First-principles data

Formula & Symmetry & System & Functional & Remark & Result & experiment \\
\hline
ZrSnSe4 & I-4 & - & DFT (PBEsol) & - & electron effective mass 0.67 m_e & - \\
Au2ZnSnO4 & P-3m1 & - & BLYP & - & DOS within ~0.2 eV of EF 0.608 states/eV per atom & - \\
2H-SiC & P63mc & -1.5% biaxial strain in the (10-10) plane & DFT (PBEsol) & - & min. optical phonon freq. at Γ (imag. as negative) 250.3 cm⁻¹; orientationally averaged electronic relative permittivity εr,∞ 7.090; directionally averaged long-wavelength refractive index 2.663 & unstrained SiC (2H, P63mc): electronic permittivity = 6.84 (along c), refractive index = 2.6686 (at 500 nm) \\
L21 TiCo2Sn & - & at 4.5 GPa & DFT (PBE) & doubtful: the average over energy may be far from the value at the Fermi level itself, and can even change the other way & spin polarization P close to the Fermi level 69.00 % & - \\
WMoS2Se2 & Cm & - & PET-MAD-S 1.6 (machine-learned potential) & doubtful: it includes the strain energy of another functional's geometry & formation energy per atom -0.8 eV per atom & - \\
TiSi3O8 & P3m1 & +3% biaxial strain in the (10-10) plane & DFT (r2SCAN) & doubtful & electron effective mass 5.84 m_e & - \\
ordered GaTe0.125Se0.875 & P3m1 & -2.4% biaxial strain in the (0001) plane & PET-OMat-S+D3(BJ) (machine-learned potential) & - & energy relative to the unstrained structure 10.06 meV atom⁻¹; average in-plane stress (tensile positive) -2.784 GPa & - \\
GeGa2Te4 & - & sheet & DFT (PBEsol) & - & average nearest-neighbor distance 2.761 Å; vertical distance between the top and bottom atoms 10.08 Å; length of lattice vector a 4.005 Å; mean distance between the gallium site and the 6 closest atoms 2.839 Å & - \\
WNbAl6 & P4/mmm & - & DFT (PBE) & doubtful: it includes the strain energy of another functional's geometry & formation energy per atom -0.3 eV per atom & - \\
NaI & Fm-3m & -1.5% uniaxial strain along [111] & MACE-MPA-0 (machine-learned potential) & - & average volume per atom 35 Å³ per atom & unstrained NaI (Fm-3m): volume = 33.90 Å³/atom (diffraction) \\
ScTaPd2Si2 & R3m & - & PET-OMat-S (machine-learned potential) & - & average volume per atom 18 Å³ per atom & - \\
half-Heusler ScPtSb & - & - & GW (G₀W₀@PBE) & - & theoretical band-gap energy 0.7 eV & - \\
CdSb-type ZnSb & - & at 4 GPa & DFT (PBEsol) & - & length of lattice vector a 6.021 Å; unit cell dimension b 7.544 Å; unit cell dimension c 7.889 Å; ρ 6.937 g/cm^3; average nearest-neighbor distance 2.585 Å; shortest bond length from Sb to its first coordination sphere 2.585 Å & ZnSb (Pbca) at ambient pressure: density = 6.383 g/cm³; ZnSb (orthorhombic ZnSb, Pbca): a = 6.162 Å (single crystal, 9 K, single-crystal XRD, on the paper's own axes) \\
Au2InSb & P21/m & - & MACE-MPA-0 (machine-learned potential) & - & min. optical phonon freq. at Γ (imag. as negative) 22.80 cm⁻¹ & - \\
SnF2Br2 & Cmmm & -1.2% biaxial strain in the (010) plane & GLLB-SC & doubtful & direction-averaged hole mass mh (harmonic mean) 3.085 m_e & - \\
HfGe2SiO8 & Pmmm & - & SevenNet-l3i5 (machine-learned potential) & - & modulus of rigidity (Hill average) 116.7 GPa; Young's modulus E in the Hill approximation 297.7 GPa; Poisson's ratio (Voigt–Reuss–Hill average) 0.276; polycrystalline P-wave velocity 7.599 km s⁻¹; shear sound speed (polycrystalline) 4.227 km s⁻¹; Debye temperature from elastic constants 646.9 K & - \\